First-principles data

crystal	symmetry	system	method	remark	result	experiment
orthorhombic SnGe	#51	-	LDA	-	mean atomic volume 28.4 Å³ per atom	-
monoclinic AsFCl2	#8	-	HSE06+D3(BJ)	doubtful: it relaxed to a cell whose proportions differ from the given one's by over 8%	theoretical E_gap 5.05 eV	-
monoclinic Au5Cr	#12	[001] axis strained uniaxially by -1%	BEEF-vdW	-	magnetic moment per atom 0.00 Bohr magnetons per atom	-
21H-silicon carbide	#156	(0001) biaxial strain, ε = -1.5%	HSE06	-	theoretical direct band gap 3.709 eV	unstrained SiC (cubic, F-43m): smallest direct gap 6.0 eV (300 K)
VTi5Al2	R-3m	-	PBEsol	-	DOS near E_F (about ±0.2 eV) 1.206 states/eV per atom; degree of spin polarisation around E_F -18.98 %	-
Ga2AlAs3	Cm	-	r2SCAN	-	theoretical direct band gap 1.244 eV	-
tetragonal Cd6ZnBa	#123	-	r2SCAN	-	DOS near E_F (about ±0.2 eV) 0.458 states/eV per atom	-
Ni3Pt4Cu	P4/mmm	+3% uniaxial strain along [001]	GAM	-	DOS near E_F (about ±0.2 eV) 1.374 states/eV per atom; degree of spin polarisation around E_F -69.84 %; highest spin magnetic moment among all atomic sites 0.898 Bohr magnetons; E_strain 3.840 meV atom⁻¹; axial stress under uniaxial loading (tensile positive) 3.013 GPa	-
orthorhombic InCaNO	#29	-	HSE06	-	mass density 4.607 g/cm3; average nearest-neighbour interatomic distance 2.176 Å; unit-cell parameter a 6.347 Å; b lattice parameter 7.281 Å; lattice parameter c 5.769 Å; In-site bond length averaged over the 4 nearest neighbours 2.147 Å	-
orthorhombic IrTi	#51	-	SCAN	-	589 nm reflectivity 54.47 %; refractive index n (λ = 589 nm) 4.525; refractive index n (λ = 193 nm) 1.217; optical constant k at λ = 193 nm 2.813	-
orthorhombic Ta3MnB4	#25	-	r2SCAN	-	magnetic moment per atom 0.29 Bohr magnetons per atom	-
trigonal NiLaO6I	#149	-	HSE06	-	theoretical E_gap 4.15 eV	-
SrRuO3	I4/mcm	-	HSE12s	-	DOS near E_F (about ±0.2 eV) 0.172 states/eV per atom; degree of spin polarisation around E_F -100 %; highest spin magnetic moment among all atomic sites 1.161 Bohr magnetons	SrRuO3 (Pnma): ordered moment 1.4 μB (for Ru, neutron powder diffraction)
MgPbSn2Te4	Imma	Imma order with 62% unlike pairs	PBEsol	-	mean atomic volume 30.6 Å³ per atom	-
tetragonal AlIn4P3As2	#119	in the unit cell of In4AlP3Sb2	PBEsol	-	elastic tensor component C44 38.09 GPa; VRH Poisson's ratio 0.203; longitudinal acoustic velocity (polycrystalline average) 4.324 km/s; aggregate shear-wave velocity V_S 2.641 km/s; θ_D^el 286.5 K	-
cubic SnPt	#221	-	PBEsol	-	mass density 14.14 g/cm3; average nearest-neighbour interatomic distance 2.882 Å; unit-cell parameter a 3.328 Å; minimum distance from Pt to any other atom 2.882 Å	SnPt (niggliite, nickeline group, P63/mmc): density 13.18 g/cm³
orthorhombic IrCrTe	#63	-	r2SCAN+D3(BJ)	-	589 nm reflectivity 55.32 %; refractive index n (λ = 589 nm) 4.907; optical constant k at λ = 589 nm 3.006; refractive index n (λ = 193 nm) 1.531; optical constant k at λ = 193 nm 1.883	-
rhombohedral WV3Ta2	#166	(11-20) biaxial strain, ε = +1%	HSE06	-	theoretical E_gap 0.00 eV	-
trigonal Mo3Ti3C4	#156	-	HSE06	-	mean atomic volume 12.1 Å³ per atom	-
orthorhombic W2TaBC	#26	-	HSE06	-	DOS near E_F (about ±0.2 eV) 0.396 states/eV per atom	-
triclinic C14H18Br2At2N2	#2	[100] axis strained uniaxially by -1.5%	PET-MAD-S 1.6 (machine-learned potential)	-	E_strain 0.055 meV atom⁻¹; axial stress under uniaxial loading (tensile positive) -0.085 GPa	-
triclinic Al2Bi2Li4Se3S5	#1	-	TASK	-	harmonic mean of the directional hole effective masses 1.015 m_e	-
monoclinic ReRh3As4	#6	-	r2SCAN	-	minimum distance from Rh to its nearest neighbors 2.452 Å; d_max from Rh to its first coordination shell 3.070 Å	-
CoNiAu2Sn8	Pmmm	-	PBEsol	-	DOS near E_F (about ±0.4 eV) 0.481 states/eV per atom; total energy with respect to the I4/mmm-ordered phase -0.915 meV atom⁻¹	-